Simulation summary

CoNi2Ga [P4/mmm]
functional: WC
DOS near EF (about ±0.2 eV): 1.170 states/eV per atom
⟨vF⟩: 1.902 10⁵ m/s
spin polarization around the Fermi energy: -75.76 %
max. atomic spin moment ms: 1.330 μ_B

CoNi₇ [Fm3̄m]
functional: PBEsol+DMFT
largest screened d-shell local moment in the paramagnetic phase: 1.409 μ_B
largest instantaneous d-electron local moment: 1.803 μ_B
quasiparticle mass enhancement: 2.677

LaSF [P4/nmm]
functional: PET-OMAD-S (machine-learned potential)
cell volume per atom: 18.9 Å^3/atom
experiment: volume 19.09 Å³/atom (diffraction)

Ga3N2P [P31m]
functional: PBEsol
cell volume per atom: 14.0 Å^3/atom

Ti₄IrAg [P4/mmm]
functional: HSE06
C33: 178.6 GPa
C44: 100.4 GPa
Poisson's ratio from the Hill-averaged bulk and shear moduli: 0.263
vL (polycrystal): 5.592 km s⁻¹
speed of sound (shear waves, polycrystal): 3.169 km s⁻¹
elastic-constant Debye temperature TD: 414.1 K

KSeAsS [Cc]
functional: PBEsol
cell parameter a: 14.43 Å
unit-cell parameter b: 6.223 Å
cell parameter along the c axis: 6.061 Å
density ρ: 3.013 g/cm^3
mean nearest-neighbor separation: 2.475 Å
β angle of the conventional unit cell: 114.2 deg

RbCaAs [P4/nmm]
functional: PBEsol
heat of formation: -0.85 eV per atom

CdZnS2 [P3m1]
functional: PBEsol on HSE06 bands with spin–orbit coupling
isotropic average of the electron mobility at T = 300 K: 374.7 cm2/V·s
ab-plane electron mobility μe at T = 300 K: 359.4 cm2/V·s
c-axis electron mobility μn (300 K): 405.5 cm2/V·s
300 K electron mobility averaged within the strain plane: 359.4 cm2/V·s
mobility of electrons along the normal to the strained plane at T = 300 K: 405.5 cm2/V·s
hole mobility at 300 K averaged over x, y and z: 25.47 cm2/V·s

Rb₂NaRhI₄Br₂ [C2/m], pressurized to 2 GPa
functional: PBEsol
cell volume per atom: 31.6 Å^3/atom

HgBiAs [P3m1]
functional: HSE06
DOS near EF (about ±0.4 eV): 0.200 states/eV per atom

Al₂AsBi [C222]
functional: PBEsol
heat of formation: -0.13 eV per atom

CaBi₂HfO₆ [R3], (0001) in-plane biaxial strain of -2.4%
functional: BEEF-vdW
calculated band-gap energy: 3.19 eV

K₂TlVSe₄ [I4̄2m], pressurized to 1.5 GPa
functional: r2SCAN+D3(BJ)
relative permittivity εr (electronic contribution, averaged over directions): 6.310
static refractive index n(0) averaged over directions: 2.512

ZrRhPdCu [Pmmm], on the lattice of ZrRhPdAu
functional: HSE06
wavenumber of the lowest-lying optical phonon at the Brillouin zone centre (negative if imaginary): 110.2 cm-1

Pd₇Co [Fm3̄m]
functional: r2SCAN+rVV10
cell volume per atom: 14.4 Å^3/atom

MnAgZnIn [P4mm]
functional: HSE06
remark: doubtful: it relaxed to a cell whose proportions differ from the given one's by over 8%; without LO-TO splitting
top zone-centre optical mode: 179 cm-1

Mg₂Pd₂Zn [Immm]
functional: PBEsol
bulk elastic modulus: 93 GPa

Ti₃Pd [I4/mmm]
functional: r²SCAN
cell volume per atom: 16.2 Å^3/atom

Ag2GeTe3 [Imm2]
functional: r²SCAN
density ρ: 5.918 g/cm^3
mean nearest-neighbor separation: 2.666 Å
cell parameter a: 4.462 Å
unit-cell parameter b: 13.23 Å
cell parameter along the c axis: 6.378 Å
⟨dNN⟩ (Ag site, 4-fold coordination): 2.770 Å

FeB-type HfSi [Pnma], ε_biax = +1.5% in the (100) plane, all other strains zero
functional: PBEsol
wavenumber of the lowest-lying optical phonon at the Brillouin zone centre (negative if imaginary): 103.9 cm-1

ZrGa₂Si [P4/mmm]
functional: PBEsol
density ρ: 6.532 g/cm^3
mean nearest-neighbor separation: 2.735 Å
cell parameter a: 3.868 Å
cell parameter along the c axis: 4.397 Å
⟨dNN⟩ (Si site, 12-fold coordination): 2.864 Å

ScHf₂Rh₃ [P4/mmm]
functional: HSE06
bulk elastic modulus: 163 GPa

SrSc₂S₂Se₂ [Cccm]
functional: PBEsol
calculated band-gap energy: 1.89 eV

ZrCu5P [P4/mmm]
functional: PBEsol
calculated band-gap energy: 0.00 eV